## ScLuO3 [P3m1], under uniaxial strain of -3% in the [1-100] direction
GW (G0W0@PBE) results
remark: doubtful: the result may have an error that comes from the set-up or the analysis
calculated VBM–CBM gap: 4.34 eV

## scheelite-type YCrO4, (001) biaxial strain, ε∥ = +2%, ε⊥ = 0
DFT-PBE results
mean nearest-neighbour (NN) spacing: 1.843 Å
shortest Y–neighbor distance in the first coordination shell: 2.402 Å
maximum distance from Y to its first-shell neighbors: 2.439 Å

## Ta3W2Ru5 [P2/m]
LDA (VWN) results
N(E) within ~0.2 eV of EF: 0.636 states/eV per atom

## Cd2HgF6 [P-3m1]
rSCAN results
mean atomic volume: 13.5 A^3/atom

## alpha-Zr2N2S, (11-20)-plane biaxial strain: +2.4%
PET-OMat-S+D3(BJ) (machine-learned potential) results
remark: without LO-TO splitting
ω_max(Γ): 577 1/cm

## ThSbTe [P4/nmm], +0.5% biaxial strain in the (001) plane
DFT-r2SCAN results
cell parameter a: 4.472 Å
c: 9.134 Å
density: 8.751 g/cm³
mean nearest-neighbour (NN) spacing: 3.251 Å
shortest Te–neighbor distance in the first coordination shell: 3.312 Å
maximum distance from Te to its first-shell neighbors: 3.356 Å

## Sr2PbTiO6 [P4/mmm]
DFT-PBEsol results
remark: doubtful
mh* (harmonic average over directions): 0.527 m₀

## alpha-CsSnI3 [Pm-3m]
PET-OMAD-S (machine-learned potential) results
mean atomic volume: 45.8 A^3/atom
experiment: CsSnI3 (Pnma): volume = 43.59 Å³/atom (300 K, diffraction)

## alpha-GaPO4 [P3121], (0001) biaxial strain, ε∥ = +2.4%, ε⊥ = 0
DFT-PBE results
strain energy: 2.937 meV per atom
mean biaxial stress (tension positive): 1.793 GPa

## Sn [P4/nmm], under uniaxial strain of -2% in the [001] direction
DFT (LDA) results
N(E) within ~0.4 eV of EF: 0.546 states/eV per atom
strain energy: -0.641 meV per atom
tension-positive uniaxial stress: -3.863 GPa

## Si2GeN4 [P21/m]
DFT (LDA) results
mean atomic volume: 10.9 A^3/atom

## MoPtS4, sheet
DFT-PBE results
N(E) within ~0.2 eV of EF: 0.730 states/eV per atom

## MnFePtNi [Pmmm], (001)-plane biaxial strain: +1%
PET-OMat-S (machine-learned potential) results
strain energy: 1.550 meV per atom
mean biaxial stress (tension positive): 1.812 GPa

## CeAlSn [I41md], -2.4% biaxial strain in the (001) plane, other dimensions held
DFT-PBEsol results
total magnetic moment per atom: 0.32 μ_B/atom

## LiPt6Zn [P4/mmm]
revPBE results
calculated VBM–CBM gap: 0.00 eV

## MnOsPtGa [R3m]
PET-OMat-S (machine-learned potential) results
bulk elastic modulus: 203 GPa

## RbCs3BrICl2 [P4/mmm]
DFT (LDA) results
remark: doubtful
mh* (harmonic average over directions): 0.814 m₀

## wurtzite GaAs, ε = +3.6% along [0001], all other strain components zero
MS2 results
wavenumber of the lowest-lying optical phonon at the Brillouin zone centre (negative if imaginary): 60.43 1/cm

## MnNbO4 [Cmmm]
DFT-PBE results
remark: not the ground state
density: 5.021 g/cm³
mean nearest-neighbour (NN) spacing: 1.965 Å
cell parameter a: 6.553 Å
cell length b: 7.158 Å
c: 2.987 Å
mean Mn-site bond distance (CN = 6): 2.055 Å
experiment: MnNbO4 (rutile, P42/mnm): density = 5.02 g/cm³ (293 K, pycnometry)

## In3AlAs3P [R3m]
GFN1-xTB (tight binding) results
mean atomic volume: 25.4 A^3/atom

## KNaI2 [R-3m]
PET-MAD-S 1.6 (machine-learned potential) results
wavenumber of the lowest-lying optical phonon at the Brillouin zone centre (negative if imaginary): 53.98 1/cm

## Gd2Fe12Co3Al2 [R-3m]
PBE+U results
mean atomic volume: 13.6 A^3/atom

## WSeTe, 2D form, biaxially strained in plane by +1.2%
PET-MAD-S 1.6 (machine-learned potential) results
strain energy: 2.576 meV per atom
avg. in-plane σ2D (tension > 0): 1.002 N/m

## InGaAlP3 [P3m1], +1% biaxial strain in the (0001) plane
DFT-PBEsol results
mean atomic volume: 22.2 A^3/atom